Calculated properties

| Crystal | Space group | Case | Functional | Remark | Result | experiment |
|---|---|---|---|---|---|---|
| trigonal Ga$_{2}$SeS | P$\bar{3}$m1, #164 | nanosheet, N = 3 layers | PBE+D3(BJ) | - | mean distance to the nearest neighbour 2.418 Å; height between the outermost atoms 20.49 Å; mean spacing of the layers 7.870 Å | - |
| A7 Sb | - | (0001) face, film thickness 14.7 Å | LDA | - | work function 4.49 eV | Sb (R-3m): work function 4.56 eV (mean of literature values, surface cleanliness less certain) |
| rhombohedral SnMgTiTe$_{4}$ | R3m, #160 | nanosheet, N = 2 layers | rVV10 | - | magnetic moment 0.06 μB per atom | - |
| hexagonal TiS | P$\bar{6}$m2, #187 | - | PBE | - | lattice constant a 3.268 Å; lattice constant c 3.221 Å; density 4.454 g/cm³; mean distance to the nearest neighbour 2.481 Å; shortest distance between two atoms 2.481 Å | a = 3.287, c = 3.21 Å (powder); TiS (rhombohedral, high temperature form): density 4.5 g/cm³ |
| Ge4O2SeTe | Pm | - | rVV10 | - | volume 22.3 Å³ per atom | - |
| monoclinic BiSbSeTe$_{2}$ | C2/m, #12 | nanosheet, 1 ML | PBE+D3(BJ) | - | theoretical smallest direct gap 1.032 eV | - |
| monoclinic SnGeSb$_{2}$Te$_{5}$ | Cm, #8 | - | PW91 | doubtful: it includes the strain energy of another functional's geometry | formation energy -0.11 eV per atom | - |
| C15 Pt$_{2}$Y | - | neutral Pt-on-Y antisite, 24-atom supercell, Y-rich conditions | MACE-MPA-0 (machine-learned potential) | - | formation energy 3.03 eV | - |
| cubic Ni$_{2}$AuBi | Fm$\bar{3}$m, #225 | (110) face, film thickness 6.7 Å | PBE | doubtful | density of states within about 0.2 eV of the Fermi level 0.735 states/eV per atom | - |
| FePt4Ni3 | P-4m2 | - | LDA | - | theoretical band gap 0.00 eV | - |
| orthorhombic Ag$_{2}$CuSn | Pmmn, #59 | (100) face, film thickness 9.4 Å | PBE | - | work function 4.39 eV | - |
| BiSb3S3Te3 | Cm | sheet, 2 layers | PBE+D3(BJ) | - | cleavage energy 0.50 J/m² | - |
| monoclinic ScInN$_{2}$ | Cm, #8 | - | MS2 | doubtful: it includes the strain energy of another functional's geometry | formation energy -0.91 eV per atom | - |
| rutile IrO$_{2}$ | - | neutral H interstitial defect, periodic cell with 24 atoms | PBE | - | density of states within about 0.4 eV of the Fermi level 0.438 states/eV per atom | - |
| LaNi$_{2}$Si$_{2}$ | - | (100)-oriented film, around 8 Å in thickness, indices relative to the ordered structure's axes, outermost La exchanged for Ca | PBEsol | doubtful | density of states within about 0.2 eV of the Fermi level 0.538 states/eV per atom | - |
| hexagonal Ti$_{4}$AlC$_{2}$As | P$\bar{6}$m2, #187 | neutral Al-site vacancy, periodic cell with 32 atoms | optB88-vdW | - | density of states within about 0.4 eV of the Fermi level 0.615 states/eV per atom | - |
| monoclinic Ir$_{2}$PtNiSi$_{4}$ | Pm, #6 | Au dopant on an Ir site (next to 2 Ir, 2 Ni and 6 Si), site fraction 1/8 | PET-OMAD-S (machine-learned potential) | - | substitution energy 1.54 eV | - |
| InAlAsSb | R3m | - | SevenNet-l3i5 (machine-learned potential) | - | volume 29.9 Å³ per atom | - |
| L12 Co$_{3}$Pt | - | - | PBEsol | - | volume 11.7 Å³ per atom | - |
| Ti3O2 | R-3c | (10-11) surface, 6.3 Å film | r2SCAN | - | work function 2.91 eV | - |
| NiCuZn2 | P4/mmm | (110) surface, 3.8 Å film | MACE-MPA-0 (machine-learned potential) | - | surface energy 1.25 J/m² | - |
| Hf2SSe3 | P-3m1 | - | r2SCAN+D3(BJ) | - | volume 24.4 Å³ per atom | - |
| trigonal CdSnP$_{2}$ | P3m1, #156 | - | WC | doubtful: it includes the strain energy of another functional's geometry | formation energy 0.02 eV per atom | CdSnP2 (I-42d): formation enthalpy -89.8 kJ/mol |
| CsCd4P3 | R-3m | (11-20) surface, 8.7 Å film | PBEsol | - | theoretical band gap 0.44 eV | - |
| tetragonal MoGeSi | I4mm, #107 | neutral Mo-site vacancy, periodic cell with 27 atoms | PBEsol | - | density of states within about 0.4 eV of the Fermi level 0.182 states/eV per atom | - |
| TiSnS2Te2 | P3m1 | Ga substituting for Sn, 1 in 4 | r2SCAN+D3(BJ) | doubtful | density of states within about 0.4 eV of the Fermi level 0.333 states/eV per atom | - |
| orthorhombic Fe$_{2}$CoNi | Pmmm, #47 | Pt dopant on a Co site, 12.5% Pt doping | PBE | - | density of states within about 0.4 eV of the Fermi level 1.026 states/eV per atom; spin polarisation near the Fermi level -49.37 %; net spin moment of the cell 58.01 μB; largest spin moment on one atom 2.639 μB | - |
| beta-SiC | - | (110) face, hydrogen-terminated film, 6.1 Å thick | PBE+D3(BJ) | - | electron affinity 2.73 eV | - |
| trigonal Ba$_{2}$TiNbS$_{6}$ | P$\bar{3}$m1, #164 | - | r2SCAN | - | density 4.303 g/cm³; mean distance to the nearest neighbour 2.645 Å; lattice constant a 6.858 Å; lattice constant c 5.758 Å; mean distance from Ti to its 6 nearest neighbours 2.447 Å; mean distance from Nb to its 6 nearest neighbours 2.464 Å | - |
| orthorhombic Cd$_{2}$MgZnS$_{2}$Se$_{2}$ | Fmm2, #42 | - | r2SCAN | doubtful: it includes the strain energy of another functional's geometry | formation energy -1.00 eV per atom | - |
| Hf2ZrTiN4 | C2/m | neutral Zr vacancy, 32-atom cell | r2SCAN+D3(BJ) | - | density of states within about 0.4 eV of the Fermi level 0.275 states/eV per atom | - |
| ZrTiSi$_{2}$ | - | (100)-oriented film, around 8 Å in thickness, indices relative to the ordered structure's axes, outermost Ti exchanged for V | HSE06 | doubtful: this k-mesh is coarse for a metal | work function 3.92 eV | - |